SrLaTi2O6 (Pc, No. 7); r²SCAN+U; saturation magnetization 0.095 T
Fe3Si (Pm-3n); r2SCAN; saturation magnetization 1.91 T; spin polarisation at the Fermi level -12 %; vs expt.: Fe3Si (Fm-3m): saturation magnetisation = 1.24 T
EuCd2As2 (P-3m1, No. 164); r²SCAN+rVV10; saturation magnetization 0.66 T; spin polarisation at the Fermi level 61 %; vs expt.: saturation moment per atom = 1.42 μB (trigonal layered, in a saturating field, 2 K, SQUID magnetisation)
Na2Mn2USe6 (C2/m); r²SCAN+rVV10; saturation magnetization 0.44 T; spin polarisation at the Fermi level 100 %
Fe14AlSi (P4/mmm, No. 123); r2SCAN; saturation magnetization 2.20 T; spin polarisation at the Fermi level -36 %
C17H13ClCuN2O6 (P-1, No. 2); r²SCAN+rVV10; saturation magnetization 0.029 T
YCdCr2O8 (I-4m2, No. 119); r²SCAN+U; saturation magnetization 0.074 T; spin polarisation at the Fermi level 100 %
CeIn2 (Imma); r2SCAN; saturation magnetization 0.21 T; spin polarisation at the Fermi level 8 %
Ag2MnInSe4 (I-4, No. 82); r²SCAN+rVV10; saturation magnetization 0.22 T; spin polarisation at the Fermi level 100 %
CsKTcO4 (P21/m, No. 11); r2SCAN; saturation magnetization 0.074 T
CaLa2NpN4 (Fmm2, No. 42); r2SCAN; saturation magnetization 0.25 T
V2Fe21B6 (Fm-3m, No. 225); r2SCAN; saturation magnetization 1.76 T; spin polarisation at the Fermi level -27 %
tau-boride V2Co21B6; r2SCAN; saturation magnetization 1.04 T; spin polarisation at the Fermi level -33 %
Ca6PdBi2 (P-62m, No. 189); r²SCAN+rVV10; saturation magnetization 0.030 T; spin polarisation at the Fermi level -71 %
CrNiRuGa (F-43m, No. 216); r2SCAN; saturation magnetization 0.69 T; spin polarisation at the Fermi level 91 %
La5Rh2Ag (I4/mcm, No. 140); r2SCAN; saturation magnetization 0.055 T; spin polarisation at the Fermi level 8 %